Calculated properties

Crystal & Symmetry & System & Method & Result & experimental value \\
\hline
YNiO₃ & Pnma & - & HSE06 & largest single-site spin moment (m_max) 1.135 μB & YNiO3 (monoclinic distorted perovskite, insulating state, P21/c): ordered moment = 1.4 μB (powder, for Ni) \\
NbCr₂MnO₈ & Cm & - & HSE06 & largest single-site spin moment (m_max) 2.751 μB & - \\
MnHg₃Se₄ & P-43m & +0.5% biaxial strain in the (111) plane & HSEsol & largest single-site spin moment (m_max) 4.434 μB & - \\
V₂SnS₄Se₂ & P3m1 & - & HSE06 & largest single-site spin moment (m_max) 1.253 μB & - \\
La₂MnZnAs₂S₂ & P-4m2 & -0.5% biaxial strain in the (100) plane & HSE06 & largest single-site spin moment (m_max) 4.231 μB & - \\
Cu₂MnHfS₄ & I-42m & - & LDA+U & largest single-site spin moment (m_max) 4.481 μB & - \\
MnSeO₄ & Cmcm & -2.25% biaxial strain in the (001) plane, other dimensions held & r²SCAN & largest single-site spin moment (m_max) 4.546 μB; energy relative to the unstrained structure 8.576 meV atom⁻¹; half-trace of the in-plane stress tensor (compression negative) -4.358 GPa & unstrained MnSeO4 (α, NiSO4 type, Cmcm): ordered moment = 4.76 μB (for Mn, 5 K, neutron diffraction) \\
UZr₂O₆ & C2/m & - & OFR2 & largest single-site spin moment (m_max) 1.944 μB & - \\
CaFeOSe & P21 & - & PBEsol & largest single-site spin moment (m_max) 3.045 μB & CaFeOSe (Cmc21): ordered moment = 3.52 μB (for Fe, 5 K, powder neutron diffraction) \\
SrCaNi4F12 & C2/m & -1% biaxial strain in the (001) plane & PBEsol & largest single-site spin moment (m_max) 1.693 μB; energy relative to the unstrained structure 0.926 meV atom⁻¹; half-trace of the in-plane stress tensor (compression negative) -0.922 GPa & - \\
CaNiO₂ & Pmmn & at 2 GPa & PBEsol & largest single-site spin moment (m_max) 1.481 μB & - \\
O & P42/mnm & - & SCAN+rVV10 & largest single-site spin moment (m_max) 0.832 μB & - \\